Calculated properties

r2SCAN meta-GGA run on orthorhombic HfRh₆Zn₅ (Cmmm, #65) finished: calculated band gap = 0.00 eV
HSE06 hybrid DFT run on triclinic Hg₃As₄O₁₂Br₂ (P1̄, #2) finished: calculated band gap = 2.61 eV
HSE06 hybrid DFT run on tetragonal BaHgICl (P4/nmm, #129) finished: calculated band gap = 0.82 eV
HSE06 hybrid DFT run on trigonal K₃BaY₃Te₇ (P3m1, #156) finished: calculated band gap = 1.02 eV
r2SCAN meta-GGA run on monoclinic Sc₂Fe₃Si₃ (C2/m, #12) finished: calculated band gap = 0.00 eV
r2SCAN meta-GGA run on trigonal La₂Mg₃N₄ (P3̄m1, #164) finished: calculated band gap = 1.42 eV
GW (G0W0@HSE06) run on orthorhombic WTeO₆ (Imma, #74) finished: calculated band gap = 4.56 eV
r2SCAN meta-GGA run on monoclinic ScCrO₂ (P2/c, #13) finished: calculated band gap = 0.25 eV
HSE06 hybrid DFT run on monoclinic Sr₂LaTaO₆ (P2₁, #4) finished: calculated band gap = 5.79 eV
r2SCANh run on monoclinic Lu₂MgHfO₆ (P2₁/c, #14) finished: calculated band gap = 4.27 eV
G0W0 with spin-orbit coupling run on orthorhombic Cd₂TeSe (Pmc2₁, #26) finished: calculated band gap = 1.49 eV
GW (G0W0@r2SCAN) run on tetragonal S₄O₁₂ (P4̄2₁c, #114) finished: calculated band gap = 9.70 eV
r2SCAN+U run on triclinic Na₃Li₃Cu₄CoF₂₁ (P1, #1) finished: calculated band gap = 1.50 eV
HSE06 hybrid DFT run on triclinic FeNb₅O₁₄ (P1̄, #2) finished: calculated band gap = 3.26 eV
r2SCAN+U run on tetragonal BaLaMnF₇ (I4mm, #107) finished: calculated band gap = 3.89 eV
r2SCAN+rVV10 run on orthorhombic Na₃MoO₄F (Pnma, #62) finished: calculated band gap = 4.86 eV
r2SCAN meta-GGA run on triclinic Mn₃FeAl₁₁ (P1, #1) finished: calculated band gap = 0.00 eV
HSE06 hybrid DFT run on triclinic Sb₅B₂₂N₂₂H₂Br₇F₂ (P1, #1) finished: calculated band gap = 1.29 eV
G0W0 with spin-orbit coupling run on orthorhombic InAlAs₂ (Pna2₁, #33) finished: calculated band gap = 1.75 eV
r2SCAN meta-GGA run on ScPdB (Pmmm) finished: calculated band gap = 0.00 eV
HSE06 hybrid DFT run on orthorhombic ZrNH (Pnma, #62) finished: calculated band gap = 1.31 eV
r2SCAN meta-GGA run on rhombohedral NaAcAlNbO₆ (R3, #146) finished: calculated band gap = 3.46 eV
r2SCAN meta-GGA run on CaMo4Au2 (Imma) finished: calculated band gap = 0.00 eV
r2SCAN+rVV10 run on MoCr2Mn2 (I4/mmm), no spin finished: calculated band gap = 0.00 eV
r2SCAN meta-GGA run on trigonal Ni₂CoS₆ (P3̄, #147) finished: calculated band gap = 0.00 eV
r2SCAN meta-GGA run on hexagonal HfMn₂C₂ (P6₃/mmc, #194) finished: calculated band gap = 0.00 eV
r2SCAN meta-GGA run on tetragonal SrMo₂O₆ (P4/mmm, #123) finished: calculated band gap = 0.00 eV
HSE06 hybrid DFT run on monoclinic Ru₂OBr₂Cl₄ (C2/m, #12) finished: calculated band gap = 1.07 eV
r2SCAN meta-GGA run on tetragonal MnSiN₂ (I4̄2d, #122) finished: calculated band gap = 2.32 eV; vs lab value: MnSiN2 (Pna21): band gap = 3.5 eV (powder, diffuse reflectance)
HSE06+D3 run on KMgZnSbTe (Pnma) finished: calculated band gap = 1.17 eV
r2SCAN meta-GGA run on tetragonal Ir₂NbGa (I4/mmm, #139) finished: calculated band gap = 0.00 eV
r2SCAN meta-GGA run on Ca3HfO5 (Pbca) finished: calculated band gap = 4.35 eV